{"formula": "Ga2Te5", "sg": "I4/m", "xc": "DD-PBE0+SOC", "calculated band gap [eV]": 1.33, "observed": "Ga2Te5 (I4/m): smallest direct gap = 1.36 eV (film, optical absorption corrected for scattering)"}